First-principles data

## ordered NiGe0.5Si0.5 (space group Pmn21, no. 31), (0 1 0) surface, 5.4 Å thin film
LDA results
remark: doubtful: it includes the strain energy of another functional's geometry
surface formation energy: 2.1 J m-2

## SnSi2Ge3 (space group Imm2)
r2SCAN results
a-axis lattice constant: 4.046 Å
cell length b: 12.14 Å
unit-cell parameter c: 5.737 Å
density: 4.629 g/cm3
average distance from each atom to its closest neighbor: 2.432 Å
shortest distance between non-H atoms: 2.397 Å

## CaCdC2O6 (space group R-3, no. 148)
SevenNet-0 (machine-learned potential) results
ΔE_mix vs. R-3c CaCO3 and R-3c CdCO3: 0.802 meV/atom

## CdI2-type hafnium disulfide, atomically thin sheet, 5L
LDA results
EA: 5.5 eV

## ordered Zr0.25Ti0.75O2 (space group P2/m, no. 10), Vac_O× defect (site 2 of 4), 48-site supercell
r2SCAN results
total spin moment per cell: 2 μB
maximum site-projected spin moment: 0.257 μB

## K3TaO8 (space group I-42m)
r2SCAN results
a-axis lattice constant: 6.817 Å
unit-cell parameter c: 7.762 Å
experiment: a = 6.8 Å (powder X-ray diffraction)

## ordered Sn0.5Ge0.5O (space group P4/nmm, no. 129), Sn_Ge× defect, 32-site supercell
rev-vdW-DF2 results
average outward displacement of the defect's nearest neighbors: 0.075 Å
largest host-atom relaxation distance: 0.076 Å

## ilmenite-type zinc metagermanate (space group R-3, no. 148), Mg_Zn defect, 1 in every 8 substituted
HSE06@PBE results
computed maximum bandgap in the neighbourhood of the Fermi energy: 4.028 eV
computed gap between the highest occupied and lowest unoccupied levels: 4.028 eV

## LiAg2Ga (space group Fm-3m)
vdW-DF-C09 results
density of states within about 0.4 eV of the Fermi energy: 0.266 states/eV per atom

## sinoite (disilicon dinitride oxide), S_N defect, 1 in every 12 substituted
MACE-MPA-0+D3(BJ) (machine-learned potential) results
energy of substitution: 3.3 eV

## alpha-cristobalite SiO2 (space group P41212), (100) surface, 4.9 Å film
BKS (force field) results
surface formation energy: 1.9 J m-2
experiment: SiO2 (amorphous): mean surface energy 0.259 J/m² (296 K, surface in air, HF solution calorimetry)

## SnGeSi4N8 (space group Pm), neutral N vacancy (site 3 of 8), 28-atom cell
LAK results
remark: doubtful
total spin moment per cell: 0.500 μB
maximum site-projected spin moment: 0.071 μB

## InGa5P3As3 (space group P31m, no. 157), (10-10) surface, 12.0 Å thin film
HSE06@PBE results
computed electronic band gap: 1.9 eV

## hafnon (hafnium silicate)
HSE06@PBE results
computed electronic band gap: 7.4 eV
experiment: HfSiO4 (amorphous): band gap 6.0 eV

## ordered Cd0.2Hg0.8Te (space group I-4m2, no. 119), (1 0 0) surface, 4.7 Å thin film
PBEsol+D3 results
surface formation energy: 0.3 J m-2

## Ba2TiSnO6 (space group Fm-3m, no. 225), Vac_Ba× defect, 30-atom supercell, elemental reference states
LDA results
E_form: 9.7 eV

## La4Se3O4 (space group Amm2, no. 38), P_Se defect (13-fold site), 1 in every 9 substituted
PBEsol results
remark: doubtful
total spin moment per cell: 0.333 μB
maximum site-projected spin moment: 0.060 μB

## SnSSe (space group P3m1, no. 156), atomically thin sheet, 1-layer-thick film
LDA results
computed minimum direct band gap: 1.392 eV

## SrCu2As2 (space group I4/mmm), neutral As-on-Cu antisite, 25-atom cell, from the pure elements
PBEsol results
E_form: 1.4 eV

## L10 MnGa (space group P4/mmm, no. 123), (1 1 0) surface, 9.4 Å thin film
LDA results
net magnetic moment μ: 1.2 Bohr magnetons per atom

## SnSi3O8 (space group P2)
PBE results
remark: doubtful: it includes the strain energy of another functional's geometry
ΔE_mix vs. Pbcn SnO2 and Pbcn SiO2: 78.75 meV/atom

## Ba3Ac (space group P63/mmc, no. 194), Y_Ba defect, 1 in every 18 substituted
PBEsol results
density of states within about 0.4 eV of the Fermi energy: 1.670 states/eV per atom

## Ta6CN2 (space group P-31m), O substituting for N, 1 in 6
PBEsol results
density of states within about 0.4 eV of the Fermi energy: 0.348 states/eV per atom

## ordered In0.25Ga0.75S (space group P3m1, no. 156), As_S defect (site 1 of 4), 1 in every 16 substituted
PBE+D3(BJ) results
remark: doubtful: the moment doesn't fit the electron count, so bands are partly filled on this k-mesh
computed maximum bandgap in the neighbourhood of the Fermi energy: 0.927 eV
computed gap between the highest occupied and lowest unoccupied levels: 0.000 eV